First-principles data

1. Mg₃Nb₂O₈ (#64): PBE0 computed least direct gap 7.10 eV, density 4.12 g/cm³
2. H-LaBO₃: HSE06 computed least direct gap 6.55 eV, computed band gap with spin-orbit coupling 6.25 eV
3. Ag₂SnCl₆ (#148): HSE06 computed least direct gap 3.53 eV, density 3.42 g/cm³, energy above competing phases -11 meV/atom
4. KInSe2 (I-42d): HSE06 computed least direct gap 2.26 eV, computed band gap with spin-orbit coupling 2.22 eV [experiment: KInSe2 (C2/c): optical gap = 2.71 eV (at an unstated temperature, from a Tauc plot of absorption, on a film)]
5. MgAl₂Te₂S₂ (#166): HSE06 computed least direct gap 3.64 eV
6. AgPtO₂ (#10): HSE06 computed least direct gap 2.09 eV
7. SrAl₂Sb₂O₇ (#155): HSE06 computed least direct gap 4.67 eV, computed band gap with spin-orbit coupling 4.31 eV
8. CdIn2SnAs4 (I-42m): HSE06 computed least direct gap 0.34 eV, computed band gap with spin-orbit coupling 0.24 eV
9. Ra₅MoN₅ (#12): HSE06 computed least direct gap 0.42 eV
10. CsGaPH (#156): HSE06 computed least direct gap 2.28 eV, computed band gap with spin-orbit coupling 2.27 eV, density 4.21 g/cm³, energy above competing phases 15 meV/atom
11. orthorhombic AgAlO₂: HSE06 computed least direct gap 2.64 eV
12. Ba₄Sb₂O (#107): HSE06 computed least direct gap 1.17 eV
13. AgIn₂AsTe₂ (#119): HSE06 computed least direct gap 0.47 eV
14. half-Heusler NdPdBi: HSE06 (remark: 4f levels left out) computed least direct gap 0.66 eV
15. In2GeS (I-42d): HSEsol computed least direct gap 0.68 eV, density 5.16 g/cm³, energy above competing phases 45 meV/atom
16. Hg2PbSiP4 (I-4): r²SCAN computed least direct gap 0.16 eV
17. KDy(CO₃)₂ (#15): HSE06 (remark: 4f levels left out) computed least direct gap 6.29 eV
18. RbTaO3 (R3m): HSE06 computed least direct gap 4.41 eV
19. SmGa3(BO3)4 (R32): HSE06 (remark: 4f levels left out) computed least direct gap 6.93 eV
20. CsSrSiO₃(OH) (#4): r2SCANh computed least direct gap 4.99 eV, computed band gap with spin-orbit coupling 4.84 eV, density 3.64 g/cm³, energy above competing phases 148 meV/atom
21. CaHf₄N₆ (#63): HSE06 computed least direct gap 1.60 eV, computed band gap with spin-orbit coupling 1.60 eV, density 9.99 g/cm³, energy above competing phases -3 meV/atom
22. V₄O₅F₇ (#1): r2SCAN+U computed least direct gap 1.05 eV
23. AgCd₂AlTe₄ (#82): HSE06 computed least direct gap 1.70 eV
24. SnV3O9 (Cc): r2SCAN+U computed least direct gap 1.52 eV
25. Li₃BiS₃ (#148): HSE06 computed least direct gap 3.22 eV, density 3.80 g/cm³, energy above competing phases 25 meV/atom
26. P (#164): HSE06 computed least direct gap 2.46 eV [experiment: P (black phosphorus, Cmce): band gap = 0.3 eV (bulk)]
27. cotunnite HfO2 (Pnma): HSE06 computed least direct gap 4.98 eV [experiment: HfO2 (monoclinic, P21/c): smallest direct gap = 5.61 eV (powder, 300 K, diffuse reflectance)]
28. Sr₂GaTaO₆ (#87): HSE06 computed least direct gap 5.69 eV, computed band gap with spin-orbit coupling 5.59 eV
29. CdBeSe2 (I-42d): HSE06 computed least direct gap 2.78 eV, density 5.23 g/cm³, energy above competing phases 35 meV/atom
30. Bi₂Sn₂Te₅ (#164): HSE06 computed least direct gap 0.81 eV, computed band gap with spin-orbit coupling 0.08 eV
31. Tb₂Ti₂O₅S₂ (#139): HSE06 (remark: 4f levels left out) computed least direct gap 1.92 eV, computed band gap with spin-orbit coupling 1.84 eV
32. AgInS₂ (#33): HSE06 computed least direct gap 1.66 eV, density 4.79 g/cm³, energy above competing phases -63 meV/atom [experiment: band gap = 2.01 eV (10 K, photoluminescence); AgInS2 (chalcopyrite, I-42d): density = 5 g/cm³ (low-temperature form)]